Formula	Space group	System	Functional	Remark	Result	experiment
In$_{2}$MoTi$_{3}$	#123	-	r2SCAN+SOC	-	formation energy -0.28 eV/atom	-
Al$_{2}$GaY$_{6}$Zn$_{3}$	#71	-	r²SCAN	-	formation energy -0.49 eV/atom	-
Au$_{2}$GaPbZn	#156	-	r²SCAN	doubtful: it relaxed to a cell whose proportions differ from the given one's by over 8%	lowest zone-centre optic mode frequency (negative when imaginary) 41.79 cm-1	-
wurtzite beryllium monoxide	-	-1% biaxial strain in the (10-10) plane	WC	-	cell volume per atom 6.8 Å³ per atom	unstrained BeO (P63mc): volume = 6.90 Å³/atom (diffraction)
ordered NiAl$_{1.5}$In$_{0.5}$	#224	-	PBEsol	-	formation energy -0.32 eV/atom	-
AuNi$_{2}$Zn$_{3}$	#123	-	r²SCAN	without LO-TO splitting	maximum zone-center phonon frequency (no LO-TO splitting) 249 cm-1	-
Al$_{4}$Ru$_{2}$Sc$_{3}$Ti$_{3}$	#139	-	LDA	doubtful: it includes the strain energy of another functional's geometry	mixing energy relative to Sc$_{3}$RuAl$_{2}$ and Ti$_{3}$RuAl$_{2}$ in the P4/mmm structure 17.74 meV/atom	-
tetragonal strontium hafnium oxide	-	+4.5% biaxial strain in the (100) plane, other dimensions held	PET-OMat-S (machine-learned potential)	-	energy relative to the unstrained structure 60.37 meV/atom; ⟨σ$_{∥}$⟩ (tension positive) 13.87 GPa	-
LaRhTe	F-43m	-	LDA	-	c$_{44}$ 25.35 GPa; isotropic Poisson ratio (VRH) 0.345; speed of sound (longitudinal, polycrystalline) 4.258 km/s; polycrystalline transverse sound velocity 2.069 km/s; Debye temperature from elastic constants 239.4 K	-
Ti2AlC	R-3m	-	PBEsol	-	electronic DOS in a window of about ±0.2 eV centered on the Fermi energy 0.369 states/eV per atom; average electron speed at the Fermi level 3.969 10⁵ m/s	-
AlGa3Sb3P	R3m	-	optB88-vdW	-	cell volume per atom 27.8 Å³ per atom	-
AlC$_{2}$KO$_{6}$	#148	-	PBEsol	-	average electron effective mass 1.30 m₀	-
AgCuF$_{8}$Sr$_{2}$	#69	-	SevenNet-l3i5 (machine-learned potential)	-	cell volume per atom 15.4 Å³ per atom	-
HgW$_{3}$	#223	-	PBEsol	-	crystallographic density D$_{x}$ 19.15 g/cm^3; mean nearest-neighbour distance 2.611 Å; lattice constant a 5.072 Å; average distance from the W site to its 14 nearest neighbors 2.947 Å	-
Sc$_{6}$SiSn$_{2}$Te$_{3}$	#12	at 0.5 GPa	PBEsol	-	lowest zone-centre optic mode frequency (negative when imaginary) 65.13 cm-1	-
LaPtSi$_{3}$	#42	-	SOGGA	-	cell volume per atom 17.8 Å³ per atom	-
ordered InP$_{0.2}$Sb$_{0.8}$	#160	-	PET-OMAD-S (machine-learned potential)	-	c$_{44}$ 18.41 GPa; isotropic Poisson ratio (VRH) 0.298; empirically estimated Vickers hardness 3.095 GPa; speed of sound (longitudinal, polycrystalline) 3.583 km/s; polycrystalline transverse sound velocity 1.921 km/s; Debye temperature from elastic constants 199.8 K	-
ordered GeS$_{0.2}$Se$_{0.4}$Te$_{0.4}$	#8	-	r²SCAN	without LO-TO splitting	maximum zone-center phonon frequency (no LO-TO splitting) 256 cm-1	-
AsCaNa	#216	-	PBEsol	-	highest Γ-point phonon frequency of the simulation cell 240.5 cm-1	-
Al$_{2}$In	#166	-	HSE12s	-	lowest zone-centre optic mode frequency (negative when imaginary) 145.5 cm-1	-
TaAlSeCl4	C2, monoclinic	-	PBEsol	without LO-TO splitting	maximum zone-center phonon frequency (no LO-TO splitting) 346 cm-1	-
Li6AsP	P-6m2	1 + 1 superlattice	PET-OMat-S (machine-learned potential)	-	lattice thermal conductivity at 300 K, averaged over x, y and z 2.574 W/m·K; phonon thermal conductivity perpendicular to the c-axis at 300 K 2.724 W/m·K; c-axis component of the lattice thermal conductivity tensor at 300 K 2.273 W/m·K; directionally averaged lattice thermal conductivity at 300 K without isotope scattering 2.587 W/m·K	-
CrGe$_{2}$VZr$_{2}$	#71	-	r²SCAN	doubtful: the cell and its end members may not have kept one structure	mixing energy relative to ZrVGe and ZrCrGe in the I4/mmm structure -89.65 meV/atom	-
CaPPd	#194	-	PBEsol	-	electron-phonon resistivity at 300 K 31.0 uOhm cm	-